Simulation summary

compound  space group  system  experiment  functional  remark  result
WTl2O6  P-1, #2  -  -  hybrid DFT (HSE06)  -  calculated bandgap energy 2.30 eV
NH4KC2O4·H2O  P-1  -  -  r²SCAN+rVV10  -  mean atomic volume 9.7 Å3/atom
β-dimagnesium silicide  -  -  -  DFT (r2SCAN)  -  total magnetic moment per atom 0.00 Bohr magnetons per atom
In5Rh4Li  P4/m, #83  -  -  r²SCAN+rVV10  -  formation enthalpy -0.49 eV atom⁻¹
zinc orthosilicate-II  -  (110) face  -  DFT (r2SCAN)  -  ionization potential (IP) 7.93 eV
Mg27Te16Se7S4  R3m, #160  -  -  r²SCAN+rVV10  -  bulk modulus B 44 GPa
Ga3PtNi2  P-3m1, #164  spin polarisation off  -  DFT (r2SCAN)  -  ρ_calc 11.13 g/cm^3; cohesive energy of the solid 4.29 eV atom⁻¹; density of states at the Fermi level 0.389 per eV per atom
Pd8AgCs15I16Cl32  C2, #5  (11-1) face  -  DFT (r2SCAN)  -  surface energy σ 0.12 J/m²
LiBaGa2AlN4  P42/m  -  -  an estimate of Ce³⁺'s light (r²SCAN+U ΔSCF and a learned potential's force constants)  -  estimated Stokes shift for trivalent cerium 0.09 eV; estimated FWHM of each of the two Ce³⁺ emission bands at 300 K 126 meV
RuAsTe  P2_1/c, #14  -  density = 8.58 g/cm³ (arsenopyrite type, 298 K, X-ray density)  r²SCAN+rVV10  -  ρ_calc 8.52 g/cm^3; decomposition energy ΔE_d (compound minus competing phases) -50 meV/atom; cohesive energy of the solid 4.56 eV atom⁻¹
Ni12Ti3Sc  Im-3m, #229  -  -  DFT (r2SCAN)  -  formation enthalpy -0.44 eV atom⁻¹
Sc2DyK3O6  I-42d, #122  (103) face  -  HSE06, as a correction to r²SCAN  4f levels left out  electron affinity (EA) from the HSE06 hybrid functional 0.14 eV; HSE06 ionization potential of the most stable surface 5.04 eV
Zn2Cd3Mg3S8  R3m, #160  -  -  r²SCAN+rVV10  -  bulk modulus B 66 GPa
LuFe4P2  P42/mnm  (110) surface  -  DFT (r2SCAN)  -  surface energy σ 1.78 J/m²
Ga8Pd3Y3  Immm, #71  (001) face  -  RPBE  on (001), nearest to Ga and Y  dissociative adsorption barrier of gas-phase H2 (RPBE) 0.27 eV; RPBE activation energy for H2* dissociation 0.35 eV; RPBE transition-state energy for H2 dissociation 0.27 eV
Ir2ZnS4  Pnma, #62  -  -  hybrid DFT (HSE06)  -  calculated bandgap energy 1.17 eV